First-principles data

rock-salt PdH (+1.6% (001) biaxial strain, out-of-plane dimension fixed) was studied in r2SCAN, where its average nearest-neighbor distance ⟨dNN⟩ equals 2.053 Å, its shortest center-to-vertex distance in the Pd coordination polyhedron equals 2.053 Å and its distance from Pd to its farthest first-shell neighbor equals 2.086 Å. KLaRu2O6 (I-42m) was studied in PBEsol, where its density of states within about 0.2 eV of the Fermi energy equals 0.632 states/eV per atom, its spin polarization near EF equals -14.58 % and its maximum spin magnetic moment on a single atom equals 1.005 μ_B. Experimentally, Co2FeSn (Fm-3m) has a saturation moment per atom of 1.295 μB (film, 5 K, magnetometry). Within PBEsol, Co2FeSn (Fm-3m) (on the lattice of Os2FeSn) is found to have a net spin moment of 1.5 Bohr magnetons per atom. Experimentally, Cl3 Cs1 Cu2 (Cmcm) has a volume of 26.35 Å³/atom (diffraction). Within PET-OMAD-S (machine-learned potential), Cl3 Cs1 Cu2 (Cmcm, orthorhombic) is found to have a V/N of 26 A^3/atom. Within PBE, Nb1 O6 Zr2 (Immm, orthorhombic) (under biaxial strain of -2.4% in the (001) plane) is found to have a density of states within about 0.2 eV of the Fermi energy of 0.591 states/eV per atom, a ΔE vs. the undeformed cell of 15.93 meV/atom and a mean biaxial stress (tension positive) of -10.06 GPa. AlCu2InO4 (P-3m1) was studied in MACE-MPA-0 (machine-learned potential), where its V/N equals 12 A^3/atom. Measurements on Ba2BiTaO6 (R-3) find a band gap of 3.2 eV (film, 40 nm, optical absorption). Within HSE06@PBE, rhombohedral Ba2BiTaO6 (+2% (0001) biaxial strain, out-of-plane dimension fixed) is found to have a computed minimum direct band gap of 3.724 eV. GaBAs2 (R3m) (+3% biaxial strain in the (0001) plane, other dimensions held) was studied in PBEsol (remark: doubtful), where its ΔE vs. the undeformed cell equals 19.97 meV/atom. Hf1 O8 Ti2 Zr1 (Cmm2, orthorhombic) (-1% strain applied along the [100] axis) was studied in PBEsol, where its V/N equals 11 A^3/atom. Hf3ZrO8 (P-4m2) was studied in r2SCAN0, where its computed VBM–CBM gap equals 7.2 eV. In the lab, unstrained C (diamond, Fd-3m) shows a hole mass of 0.75 m_e (298 K). lonsdaleite (C) (P63/mmc) (+1% biaxial strain in the (0001) plane) was studied in SCC-DFTB (tight binding), where its harmonic mean of the directional hole effective masses equals 0.565 m_0, its ΔE vs. the undeformed cell equals 5.138 meV/atom and its mean biaxial stress (tension positive) equals 14.21 GPa. Within r2SCAN, Hg1 Mg1 Na1 Nd1 (F-43m, cubic) (under uniaxial strain of +2% in the [001] direction, other dimensions fixed) (remark: not the ground state) is found to have a computed VBM–CBM gap of 0.0 eV.